{"formula": "fcc palladium", "xc": "GFN1-xTB (tight binding)", "volume [Å³/atom]": 15.8, "measured": "volume = 14.71 Å³/atom (diffraction)"}
{"formula": "ordered AlAs0.5Sb0.5", "sg": "R3m", "case": "-0.8% biaxial strain in the (0001) plane", "xc": "PBE+D3", "volume [Å³/atom]": 26.0}
{"formula": "Ge2NiPt", "sg": "P2_1/m", "case": "+1.5% biaxial strain in the (001) plane", "xc": "optB88-vdW", "volume [Å³/atom]": 15.9}
{"formula": "RbGeBr3", "sg": "Pm-3m", "case": "at 2 GPa", "xc": "DFT-LDA", "volume [Å³/atom]": 28.7, "measured": "RbGeBr3 (Pna21) at ambient pressure: volume = 34.80 Å³/atom (diffraction)"}
{"formula": "Ba2O6PbSn", "sg": "P4/mmm", "xc": "SevenNet-l3i5 (machine-learned potential)", "volume [Å³/atom]": 15.6}
{"formula": "AlInO6Zn3", "sg": "R3m", "case": "+0.75% uniaxial strain along [11-20]", "xc": "DFT (PBE)", "volume [Å³/atom]": 12.0}
{"formula": "periclase (magnesium oxide)", "xc": "r2SCAN meta-GGA", "volume [Å³/atom]": 9.2, "measured": "volume = 9.44 Å³/atom (diffraction)"}
{"formula": "PtS4Zr", "sg": "P2/m", "case": "+0.8% biaxial strain in the (100) plane", "xc": "r2SCAN+D3(BJ)-ATM", "volume [Å³/atom]": 21.1}
{"formula": "InGa3B2Sb6", "sg": "P3m1", "xc": "optB88-vdW", "volume [Å³/atom]": 27.5}
{"formula": "AuCu2I3", "sg": "P3m1", "xc": "PET-OMAD-S (machine-learned potential)", "volume [Å³/atom]": 28.3}
{"formula": "ZrMo3C2N2", "sg": "P-3m1", "case": "+2% biaxial strain in the (11-20) plane", "xc": "DFT (PBEsol)", "volume [Å³/atom]": 11.0}
{"formula": "tetragonal lead titanate", "sg": "P4mm", "case": "at 8 GPa", "xc": "PET-MAD-S 1.6 (machine-learned potential)", "volume [Å³/atom]": 11.9, "measured": "PbTiO3 (P4mm) at ambient pressure: volume = 12.63 Å³/atom (diffraction)"}
{"formula": "Ge2NbSi2Ti", "sg": "C2", "xc": "SevenNet-l3i5 (machine-learned potential)", "volume [Å³/atom]": 15.4}
{"formula": "MnTe", "sg": "P63/mmc", "case": "at 4 GPa", "xc": "DFT (PBEsol)", "volume [Å³/atom]": 19.0, "measured": "MnTe (Fm-3m) at ambient pressure: volume = 26.73 Å³/atom (diffraction)"}
{"formula": "WNi4", "sg": "I4/m", "xc": "DFT (PBE)", "volume [Å³/atom]": 11.7, "measured": "volume = 11.67 Å³/atom (diffraction)"}
{"formula": "Ga4Al3As7", "sg": "Cm", "case": "Cm order with 43% unlike pairs", "xc": "MACE-MPA-0 (machine-learned potential)", "volume [Å³/atom]": 23.5}